Simulation summary

Measurements on CaTa2O6 (phase not stated) find a band gap of 4.0 eV. According to r2SCAN, corrected for spin-orbit coupling, rynersonite (CaTa2O6) has a theoretical band gap of 4.06 eV.
In the lab, Mg2Si (Fm-3m) shows a band gap of 0.77 eV (cubic). At the evGW0 level, Mg2Si (Fm-3m) (on the r2SCAN structure) shows a theoretical band gap of 0.81 eV.
At the r²SCAN level, Rb2CO3 (P21/c) shows a theoretical band gap of 4.16 eV.
According to r2SCAN+D3, NdB6 (Pm-3m) (remark: 4f levels left out) has a theoretical band gap of 0.00 eV.
When RbAuI3 (C2/m) is measured, the band gap is 1.11 eV (distorted double perovskite, monoclinic, powder absorption spectroscopy). According to G0W0@r2SCAN, RbAuI3 (C2/m) (on the r2SCAN+rVV10 structure) has a theoretical band gap of 1.03 eV.
Experiment gives Ba2BiInSe5 (Cmc21) an optical gap of 1.4 eV (powder, 298 K, diffuse reflectance). At the HISS level, Ba2BiInSe5 (Cmc21) (on the r2SCAN+rVV10 structure) shows a theoretical band gap of 2.04 eV.
According to HSE, BaLa2In2S7 (Pbam) (r2SCAN-optimized structure) has a theoretical band gap of 2.24 eV.
As measured, InP (F-43m) has a band gap of 1.35 eV (cubic (-43m)). At the PBE0 level, zinc-blende InP (F-43m) shows a theoretical band gap of 1.98 eV.
According to AM05, T′-phase Nd2CuO4 (remark: 4f levels left out) has a theoretical band gap of 0.00 eV.
According to r2SCAN+rVV10, dwornikite (NiSO4·H2O) has a theoretical band gap of 3.27 eV.
In experiments on CaTe (Fm-3m), the optical gap is 4.1 eV. At the HSE06 with spin-orbit coupling level, NaCl-type CaTe (structure from r2SCAN with the rVV10 vdW correction) shows a theoretical band gap of 1.98 eV.
Experiment gives CaIrO3 (Cmcm) a band gap of 0.34 eV (post-perovskite, resistivity). According to DFT-LDA, post-perovskite CaIrO3 has a theoretical band gap of 0.00 eV.
In the lab, Ba2YTaO6 (Fm-3m) shows a band gap of 4.6 eV (powder, diffuse reflectance). According to DFT-LDA, Ba2YTaO6 (Fm-3m) has a theoretical band gap of 3.46 eV.
In experiments on Si (Fd-3m), the band gap is 1.1 eV (diamond structure, 0 K). According to B3LYP, Si-I (r2SCAN-optimized structure) has a theoretical band gap of 1.78 eV.
In experiments on Hg7InS6Cl5 (triclinic), the band gap is 2.54 eV. At the r2SCAN+D3 level, Hg7InS6Cl5 (P-1) shows a theoretical band gap of 1.90 eV.
According to r2SCAN with its own U and V, calcite-type VBO3 (at the r2SCAN+U geometry) has a theoretical band gap of 4.01 eV.